DFT results

zinc-blende aluminum nitride, (110) facet, 9.3 Å thin film by WC => electron affinity 3.13 eV; vs observed: AlN (phase not stated): electron affinity 1.9 eV (clean surface, approximate)
tetragonal La₂Sb (space group I4/mmm), (100) facet, 4.7 Å thin film by PET-OMat-S (machine-learned potential) => surface energy 0.66 J/m²
hexagonal TaN (tantalum mononitride) (space group P6₃/mmc) by DFT-PBE => lattice constant a 2.920 Å, lattice constant c 5.918 Å, density 14.82 g/cm³, mean distance to the nearest neighbour 2.243 Å, shortest distance between two atoms 2.243 Å; vs observed: a = 3.048, c = 4.918 Å (diffraction); TaN (ε, hexagonal, P-62m): density 13800 kg/m³
orthorhombic magnesium germanium nitride (space group Pna2₁), (100) facet, 8.2 Å thin film by WC => calculated band gap 1.42 eV; vs observed: MgGeN2 (Pna21): band gap 4.28 eV (film, optical transmittance)
Fe2Ni (space group P-3m1), (10-10) surface, 10.1 Å film by PW91 => density of states within about 0.2 eV of the Fermi level 1.014 states/eV per atom, spin polarisation near the Fermi level -47.14 %, largest spin moment on one atom 2.895 μB
Ti3WC2 (space group Ima2) by DFT-r2SCAN => density of states within about 0.4 eV of the Fermi level 0.625 states/eV per atom
Sr3Si2Sb4 (space group C2/c), Se substituting for Sb (next to 1 Si), 1 in 16 by optB88-vdW (remark: doubtful: it includes the strain energy of another functional's geometry) => substitution energy -1.14 eV
Sr3In6PbAs5 (space group P-62m), middle pair by SCAN (remark: doubtful: it includes the strain energy of another functional's geometry) => interaction energy of the pair (negative for attraction) -0.224 eV
SrPb₂Sn₃O₆, 2D form by DFT-r2SCAN (remark: doubtful: it includes the strain energy of another functional's geometry) => energy of mixing from PbSnO2 and SrSnO2 as such sheets -28.43 meV/atom
monoclinic Ge₅Si (space group Cm), Hᵢ× center, 30 atoms/cell by DFT-PBE => largest shift of a host atom 0.496 Å
orthorhombic BaSn (space group Cmcm) by DFT-PBE => lattice constant a 5.375 Å, lattice constant b 12.75 Å, lattice constant c 4.732 Å, density 5.242 g/cm³, mean distance to the nearest neighbour 3.340 Å, shortest distance between two atoms 3.012 Å; vs observed: a = 5.31, b = 12.485, c = 4.65 Å (on the paper's own axes)
zinc-blende Si₀.₅Ge₀.₅ by DFT (LDA) => highest zone-centre vibration of the computed cell 417.3 cm⁻¹, energy of mixing from Ge and Si in the Fd-3m structure 20.04 meV/atom
skutterudite iron triantimonide, Ni_Fe center, 1/8 substitution by DFT-r2SCAN (remark: doubtful: it includes the strain energy of another functional's geometry) => substitution energy -1.25 eV
face-centered cubic cobalt by DFT-PBEsol => density of states within about 0.4 eV of the Fermi level 1.143 states/eV per atom, spin polarisation near the Fermi level -60.83 %, largest spin moment on one atom 1.604 μB; vs observed: Co (cubic close-packed (fcc), nanocrystalline, Fm-3m): ordered moment 1.8 μB (film, 21.6 nm, for Co, 300 K, SQUID magnetometry)
rhombohedral Si₄CGe₃ (space group R3m), In_Si center (next to 4 Ge), 25% In doping by WC => density of states within about 0.4 eV of the Fermi level 0.190 states/eV per atom
ZrTi3 (space group P63/mmc), (0001) surface, 4.7 Å film by rev-vdW-DF2 => work function 3.96 eV
Rh2Al9, (001) film, about 9 Å thick by revPBE => work function 4.31 eV
B1 sodium bromide, (001) facet, 5.9 Å thin film by PET-MAD-S 1.6+D3(BJ) (machine-learned potential) => surface energy 0.26 J/m²; vs observed: surface energy 0.178 J/m² ((001) face, extrapolated to 0 K, cleavage or contact angle)
CdInAlO4 (space group R3m), (11-20) surface, 5.0 Å film by PBE+D3 (remark: doubtful: it includes the strain energy of another functional's geometry) => surface energy 1.27 J/m²
W₄S₃O₅, V_S× center (site 1 of 2) in a sheet, 36 atoms/cell by DFT-r2SCAN (remark: doubtful) => ionization energy 5.39 eV
rhombohedral LuScPt₂Bi₂ (space group R3m) by PET-OMAD-S (machine-learned potential) => volume 23.1 Å³ per atom
InGaAlAs3 (space group P3m1), (11-20) surface, 8.2 Å film by HSE06@PBE => calculated band gap 1.70 eV
TiN (titanium mononitride), (001) facet, 10.6 Å thin film by DFT-PBE => density of states within about 0.2 eV of the Fermi level 0.435 states/eV per atom
Ga2AlPAs2 (space group P3m1), (11-20) surface, 10.0 Å film by DFT-PBEsol => electron affinity 4.45 eV